AgAl2CuO4 in P-6m2, hexagonal, -0.5% isotropic strain within the (0001) plane by r2SCAN → energy relative to the unstrained cell 0.749 meV/atom, mean in-plane stress, positive in tension -1.973 GPa
InNi4Sn7 in Amm2, orthorhombic by PBEsol → density of states within about 0.4 eV of the Fermi level 0.435 states/eV per atom, shear modulus (Hill average) 48.64 GPa, Young's modulus (Hill average) 125.8 GPa, highest zone-centre vibration of the computed cell 194.6 cm⁻¹, Poisson's ratio (Hill average) 0.294, longitudinal speed of sound in a polycrystal 4.321 km/s
CdMg4SSe4 in Imm2, orthorhombic by PBEsol+D3(BJ) → hole mass (harmonic mean over directions) 0.449 m_e
AlFeGaRh3 in I4/mmm, tetragonal by PBEsol → energy of mixing from FeRh3Al2 and FeRh3Ga2 in the P4/mmm structure -0.022 meV/atom, Poisson's ratio (Hill average) 0.317, longitudinal speed of sound in a polycrystal 5.901 km/s, transverse speed of sound in a polycrystal 3.052 km/s, elastic Debye temperature 431.0 K
Cd3STe2 in Imm2, orthorhombic, -1% isotropic strain within the (001) plane by HSE06 (remark: without LO-TO splitting) → top optical phonon 261 cm-1
Mo2VW3 in P4/mmm, tetragonal by r2SCAN → lowest optical phonon at the zone centre (negative if imaginary) 93.07 cm⁻¹
GePd2S6Si in Cm, monoclinic by r²SCAN+rVV10 → density 3.985 g/cm³, mean distance to the nearest neighbour 2.215 Å, lattice constant a 14.10 Å, lattice constant b 3.433 Å, lattice constant c 9.090 Å, β of the conventional cell 106.7 °
ZrTiMoN3 in P312 by SCAN → density of states within about 0.4 eV of the Fermi level 0.407 states/eV per atom
Mo2W in P4/mmm, tetragonal, fixed TaMo2 cell by PBEsol → resistivity from phonons at 300 K (in the basal plane) 6.805 μΩ cm, resistivity from phonons at 300 K (along c) 7.218 μΩ cm, electron-phonon coupling constant λ 0.393, electrons' mean free path at 300 K 11.82 nm
PtTiZn in P4mm, tetragonal by PBEsol (remark: without LO-TO splitting) → top optical phonon 286 cm-1
Ag3PS4 in Pmn21, orthorhombic, -0.5% isotropic strain within the (100) plane by r²SCAN+D4 → volume 20.9 Å³/atom; vs expt.: unstrained Ag3PS4 (Pmn21): volume = 21.32 Å³/atom (diffraction)
MgPd in R-3m, rhombohedral by OFR2 → density of states within about 0.4 eV of the Fermi level 0.375 states/eV per atom
Pb3Se4Sn in R-3m, rhombohedral by HSE06 → volume 28.8 Å³/atom
CdLaMgZn2 in I-4m2, tetragonal by PET-OMat-S (machine-learned potential) → volume 22.8 Å³/atom
GaKO2 in P63/mmc, hexagonal, fixed KScO2 cell by r²SCAN+D3(BJ)-ATM → static permittivity 18.8
PVZr in I4/mmm, tetragonal by HSE06 → energy of formation -1.31 eV/atom
PtSnSr in P4/nmm, tetragonal by SevenNet-l3i5 (machine-learned potential) → volume 28.1 Å³/atom; vs expt.: PtSnSr (Pnma): volume = 23.97 Å³/atom (diffraction)
Ag2HfLiNaS4 in P-42m, tetragonal, -1% isotropic strain within the (001) plane by DSH → calculated smallest direct gap 4.636 eV
B2HfPbS6 in R-3, rhombohedral by r2SCAN → lowest optical phonon at the zone centre (negative if imaginary) 42.04 cm⁻¹
ScPdAgZn in F-43m by LDA → calculated band gap 0.00 eV
CoO3Sr2 in Immm, orthorhombic by rigid-ion Morse (force field) (remark: doubtful: it relaxed to a cell whose proportions differ from the given one's by over 8%; without LO-TO splitting) → top optical phonon 551 cm-1
BaCuMg in P4/nmm, tetragonal by v2-sregTM → density of states within about 0.2 eV of the Fermi level 0.787 states/eV per atom
Hf2Se4I3Br in P1 by BEEF-vdW → mean electron mass 1.01 m_e
ordered Mo0.5W2.5Co in P-4m2, tetragonal by SevenNet-0 (machine-learned potential) → bulk modulus 339 GPa